First-principles data

formula	space group	theory	average volume per atom [Å³ per atom]	experiment
Sc4NiAs	P21/m, No. 11	r2SCAN	20	-
lithium gallate	I-42d, No. 122	r²SCANh	11	LiGaO2 (Pna21): volume = 10.75 Å³/atom (diffraction)
NaZnP	P4/nmm, No. 129	HSE06	19	-
AlOF	Pnma	PBE	10	-
CaMoN2	P63/mmc, No. 194	r2SCAN	11	-
Sc2W7In	P4/nmm, No. 129	PBE	18	-
LaMn2O5(OH)	Cm	r²SCAN+rVV10	11	-
Y3NiAl5	P-62m, No. 189	r2SCAN	20	-
cubic sodium antimonide	Fm-3m, No. 225	PBE	27	Na3Sb (P63/mmc): volume = 29.48 Å³/atom (diffraction)
LaGd2Pt2	R-3, No. 148	r2SCAN	26	-
SrCrSb	P4/nmm, No. 129	r2SCAN	28	-
K2TlInTe4	I-42m, No. 121	r²SCAN+rVV10	34	-
CoMnF6	P-1, No. 2	r²SCAN+U	12	-
KEuTi2O6	P4/mmm, No. 123	r2SCAN	12	-
Dy3ScS4	P4/mmm, No. 123	r2SCAN	20	-
Pb2Au3I13	R-3	PBE	101	-